SrPdGa3 (space group Cmcm), uniaxial [100] strain of +3%, laterally clamped / SevenNet-l3i5 (machine-learned potential) (remark: doubtful: it relaxed to a cell whose proportions differ from the given one's by over 8%) / E_strained − E_unstrained: 3.654 meV/atom / uniaxial tensile stress (negative in compression): 1.787 GPa
NiTiCl6 (space group R3), +1.5% equibiaxial strain in (0001) / revPBE / net magnetic moment μ: 0.25 μ_B/atom
w-BN (space group P6_3mc), +1% equibiaxial strain in (10-10) / PBEsol / E_strained − E_unstrained: 3.666 meV/atom / ⟨σ∥⟩ (tension positive): 9.957 GPa
InSc3O6 (space group Cm) / PBEsol (remark: doubtful: it includes the strain energy of another functional's geometry) / formation energy from the elements: -3.05 eV/atom
In6S7 (space group P2_1/m) / PBE (remark: doubtful: the gap is so narrow that the bands may be crossed or inverted) / calculated band gap Eg: 0.08 eV [experimental value: band gap 0.64 eV (single crystal, electrical conductivity and Hall coefficient against temperature)]
Mg2Hg3Te5 (space group Imm2) / MACE-MPA-0 (machine-learned potential) (remark: without LO-TO splitting) / highest phonon wavenumber at q = 0 (without LO–TO splitting): 229 cm-1
HfTiO4 (space group P-4m2) / PBE / formation energy from the elements: -3.15 eV/atom [experimental value: HfTiO4 (orthorhombic alpha-PbO2 type, disordered, Pbcn): formation enthalpy -2034 kJ/mol (powder, 298 K, oxide-melt solution calorimetry with tabulated oxide enthalpies)]
Cu5Zn (space group P-3m1), +2.4% biaxial strain in the (11-20) plane / PBEsol / out-of-plane strain normal to (11-20): -1.934 %
Ga3AlO6 (space group Cm), uniaxial strain ε = +1.5% along [001] / GFN1-xTB (tight binding) / mean atomic volume: 11.2 Å³/atom
HAlO2, sheet / PBE (remark: doubtful: the differences between the cells may be largely numerical noise or rounding) / conduction-band effective mass: 0.67 m₀
TlGaPAs (space group Pmm2) / mBJ (remark: doubtful: the gap is so narrow that the bands may be inverted) / hole conductivity effective mass (directional harmonic mean): 0.060 m₀
ZrPt3Si4 (space group Pm) / PBEsol / shortest center-to-vertex distance in the Pt coordination polyhedron: 2.409 Å / longest Pt bond length in the first coordination shell: 3.060 Å
thortveitite-type In2Ge2O7 / MACE-MPA-0+D3(BJ) (machine-learned potential) / formation energy from the elements: -1.85 eV/atom
TlAlO2 (space group Fd-3m) / RPBE / mean atomic volume: 17.1 Å³/atom [experimental value: TlAlO2 (R-3m): volume 14.90 Å³/atom (diffraction)]
Al2B3N5 (space group R3m) / PBEsol / mean atomic volume: 7.7 Å³/atom
TiSn2S3Se3, 2D sheet, uniaxial strain εxx = +1%, x ∥ shortest lattice vector / WC (remark: doubtful) / E_vac − EF: 5.96 eV
Sb2GeO5 (space group Cmc2_1) / PBE (remark: doubtful) / conduction-band effective mass: 1.14 m₀
TaNbC2 (space group P-6m2), P-6m2-ordered, unlike-pair fraction 62% / LDA (remark: doubtful: it includes the strain energy of another functional's geometry) / energy measured from that of the P-6m2 ordering with an unlike-pair fraction of 25%: -0.267 meV/atom
BiLaO3 (space group R3c) / MACE-MPA-0 (machine-learned potential) / mean atomic volume: 17.8 Å³/atom
ScV2N2I (space group P-6m2) / TPSS / net magnetic moment μ: 0.20 μ_B/atom
Ti4NbN5 (space group R-3m), uniaxial strain ε = -0.8% along [0001] / r2SCAN / mean atomic volume: 9.7 Å³/atom
cubic perovskite PbSnO3 (space group Pm-3m) / PBEsol / lattice parameter a: 4.075 Å / ρ_calc: 9.174 g/cm3 / mean nearest-neighbour distance: 2.206 Å [experimental value: PbSnO3 (phase not stated): density 8.1 g/cm³]
Ba2AgO6I (space group Fm-3m), at 3 GPa / HSE06 / calculated lowest direct band-gap energy E_dir: 1.052 eV
CoAg2Cu (space group R3m) / LDA / net magnetic moment μ: 0.38 μ_B/atom
CrMn5GaGe (space group Amm2), sheared by +5.4% between the [001] and [010] axes / PBEsol (remark: doubtful) / density of states within about 0.2 eV of the Fermi energy: 1.022 states/eV per atom / spin polarization near EF: 24.24 % / largest on-site spin moment: 1.595 μB / E_strained − E_unstrained: 7.590 meV/atom / τ: 3.894 GPa
Li2TaAsO6 (space group R3) / PBE / conduction-band effective mass: 0.72 m₀
HgZnSe2 (space group P3m1), uniaxial strain ε = -1.2% along [1-100] / PBEsol / calculated band gap Eg: 0.00 eV
3C-SiC (space group F-43m), +1.5% biaxial strain in the (001) plane / GFN1-xTB (tight binding) / wavenumber of the lowest-lying optical phonon at the Brillouin zone centre (negative if imaginary): 666.2 cm-1
PbZn2SeTe2 (space group Imm2) / mBJ (remark: doubtful) / hole conductivity effective mass (directional harmonic mean): 0.528 m₀
CdZrO3 (space group R3c), uniaxial strain ε = +3% along [1-100] / PBEsol / mean atomic volume: 13.0 Å³/atom
Ti2CN (space group Cmmm) / r2SCAN / density of states within about 0.4 eV of the Fermi energy: 0.294 states/eV per atom
Ta3TiVC5 (space group I4mm) / MACE-MPA-0 (machine-learned potential) / mean atomic volume: 10.6 Å³/atom